formula, space group, system, expt., functional, remark, volume per atom [Å^3/atom]
ordered CaSe₀.₂₅Te₀.₇₅, "R3m, No. 160", -, -, HSE06, -, 42
BaSr₂S₃, "P3̄m1, No. 164", -, -, PET-MAD-S 1.6 (machine-learned potential), -, 29
Ag₂CuAuSb₂, "P4̄m2, No. 115", -, -, vdW-DF-cx, -, 20
Na₂ZnSnS₄, "I4̄2m, No. 121", -, -, vdW-DF-cx, -, 25
AgCuZn₄, "P4/mmm, No. 123", -, -, PBEsol, -, 16
Co₃Ge, "Pm3̄m, No. 221", -, -, r2SCAN, "doubtful: the cells may be in different spin or electronic states, so their differences needn't come from the stated change", 12
ZrTaC, "C2/m, No. 12", -, -, HSE06, -, 15
CsTiO6I, P312, -1% biaxial strain in the (0001) plane, -, r²SCAN+D3(BJ), -, 17
aluminium monosulfide, "R3̄m, No. 166", -, -, vdW-DF2, -, 24
germanium carbide, "R3m, No. 160", -, -, GFN1-xTB (tight binding), -, 12
CsZn₄P₂As, "P4/mmm, No. 123", -, -, LDA, -, 21
ordered Hf₂In₀.₅Al₀.₅, "P6̄m2, No. 187", -, -, PBEsol, -, 20
γ′-gallium monoselenide, "R3̄m, No. 166", under 2 GPa pressure, GaSe (P63/mmc) at ambient pressure: volume 24.24 Å³/atom (diffraction), HSE06+D3, -, 23
GaAl3N4, Amm2, -, -, PBEsol, -, 11
B19 MoRh, "Pmma, No. 51", -, -, PBEsol, -, 14
ScCdNi₄, "F4̄3m, No. 216", -, -, MS-B86bl, -, 13